## NiCo2YB (space group P4/mmm)
HISS results
Poisson's ratio ν_H in the Hill approximation: 0.303
longitudinal acoustic velocity (polycrystalline average): 6.279 km/s
speed of sound (shear waves, polycrystal): 3.336 km/s
Debye characteristic temperature from elastic data: 486.6 K

## Mo3V2 (space group R-3m)
DFT-HSE06 results
remark: without LO-TO splitting
highest-frequency Γ mode without LO–TO splitting: 282 cm^-1

## lutetium monosilicide (space group Cmcm), in the unit cell of ScSi
HSE12s+SOC results
density of states within about 0.2 eV of the Fermi energy: 0.358 states/eV per atom
Fermi velocity averaged over the Fermi surface: 6.099 10⁵ m/s

## Ba2LaRuO6 (space group R-3), +1.5% biaxial strain in the (0001) plane, other dimensions held
DFT-HSE06 results
remark: not the ground state
max. atomic spin moment m_s: 1.905 μB
E_strain: 6.411 meV/atom
average in-plane stress (tensile positive): 4.240 GPa
lab value: unstrained Ba2LaRuO6 (P-1): ordered moment = 1.96 μB (powder, for Ru, neutron diffraction)

## ScCaKF6 (space group P-6)
DFT-r2SCAN results
remark: doubtful
effective mass of electrons: 7.69 m_e

## Ca2BaP2 (space group P-3m1)
DFT-r2SCAN results
lowest Γ-point phonon frequency excluding acoustic modes (imaginary reported as negative): 84.05 cm^-1
one-third of the trace of the high-frequency dielectric tensor: 6.079
long-wavelength refractive index n_∞ averaged over polarisation directions: 2.466

## SnZn3O (space group Pm-3m)
r²SCAN+SOC results
cell volume per atom: 15.6 Å3/atom

## SnGeSi (space group P-3m1), +1.5% biaxial strain in the (0001) plane
DFT-PBEsol results
cell volume per atom: 26.0 Å3/atom

## ordered Sn0.4Ge0.6 (space group Imm2)
DFT-r2SCAN results
density of states within about 0.4 eV of the Fermi energy: 0.079 states/eV per atom
highest zone-center phonon frequency of the computed cell: 254.1 cm^-1

## In2Mg2Ag2TeSe5 (space group P1)
mBEEF results
remark: doubtful
hole eff. mass (directional harmonic avg.): 0.890 m_e

## MnHgCdMgO4 (space group Cm)
DFT-PBEsol results
remark: not the ground state
magnetic moment per atom: 0.54 μB/atom

## zinc-blende beryllium monosulfide (space group F-43m)
PET-OMat-S (machine-learned potential) results
mean phonon thermal conductivity κ_ph at a temperature of 300 K: 164.9 W/m·K
mean κ_lat of the monoisotopic crystal at T = 300 K: 178.1 W/m·K